GGA-PBEsol gives ZnS (R3m) (remark: without LO-TO splitting) a highest phonon wavenumber at q = 0 (without LO–TO splitting) of 337 cm-1. As measured, ZnS (F-43m) has a highest zone-centre phonon of 277.5 cm⁻¹ (16 K, Raman scattering).
HSE12 predicts that tetragonal Gd2BiO2 (I4/mmm) has a calculated band gap of 0.00 eV.
HSE predicts that cubic ScZnNiIn (F-43m) has an E_f of -0.41 eV atom⁻¹.
SOGGA predicts that cubic Ca6Mg2C (Fm-3m) (remark: doubtful) has a mean density of states in a window of roughly ±0.2 eV centred on E_F of 0.963 states/eV per atom.
PBEsol on HSE06 bands+SOC predicts that BaCaAuAs (F-43m) (remark: doubtful: differences from other cells or methods may come from unequal k-meshes, smearings or other settings) has a directionally averaged electron mobility at 300 K of 355.9 cm²/(V s) and a hole mobility μ_h at 300 K (averaged over directions) of 120.2 cm²/(V s).
HISS gives rhombohedral Zn2TiGeO6 (R3) a m_h* (harmonic average over directions) of 2.981 m_0, an isotropic shear modulus μ (Hill approximation) of 114.5 GPa, a Young's modulus (Voigt–Reuss–Hill average) of 295.9 GPa, a highest phonon frequency at q = 0 for the cell used in the calculation of 820.5 cm-1, an enthalpy of mixing ΔH_mix from the R3c end members ZnTiO3 and ZnGeO3 of -4.718 meV atom⁻¹ and an isotropic Poisson ratio (VRH) of 0.292.
HISS gives tetragonal Ta3Tl (P4/mmm) (pressurized to 1.5 GPa) a cell volume per atom of 18.6 A^3/atom.
GGA-PBEsol predicts that BaGeSb (P-6m2) has a cell volume per atom of 31.7 A^3/atom.
r²SCAN gives monoclinic Ca2Mg2SiGe5 (Pm) a mean density of states in a window of roughly ±0.4 eV centred on E_F of 0.191 states/eV per atom, a highest phonon frequency at q = 0 for the cell used in the calculation of 351.8 cm-1 and an enthalpy of mixing ΔH_mix from the Pmn21 end members CaMgSi3 and CaMgGe3 of -17.82 meV atom⁻¹.
GGA-PBEsol predicts that monoclinic Sc2AlInO6 (P21/c) has a mean electronic dielectric constant ε_∞ of 4.726 and a n_avg (long-wavelength limit, mean over directions) of 2.174.
r²SCAN predicts that Ca2ZrFeO6 (Fm-3m) has a crystallographic density D_x of 4.411 g cm⁻³, a nearest-neighbor distance averaged over all atoms of 2.086 Å, a lattice constant a of 7.866 Å and a mean distance d_avg of the 12 nearest atoms from the Ca site of 2.782 Å.
HSE predicts that rhombohedral Pd5Pb (R32) has a lowest zone-centre optic mode frequency (negative when imaginary) of 62.27 cm-1.
AM05 predicts that rhombohedral Lu2NS (R3m) has a mean density of states in a window of roughly ±0.2 eV centred on E_F of 0.381 states/eV per atom and an avg. Fermi velocity v_F of 4.324 10⁵ m/s.
r²SCAN predicts that wurtzite ZnO (-0.8% biaxial strain parallel to (10-10)) has a cell volume per atom of 11.8 A^3/atom. In the lab, unstrained ZnO (P63mc) shows a volume of 11.90 Å³/atom (293 K, diffraction).
DFT-LDA gives orthorhombic HfTaWMo (Cmm2) a mean density of states in a window of roughly ±0.2 eV centred on E_F of 0.945 states/eV per atom and an avg. Fermi velocity v_F of 4.619 10⁵ m/s.
revTPSS gives RbPbSbBr6 (P312) an average electron effective mass of 0.70 m_0.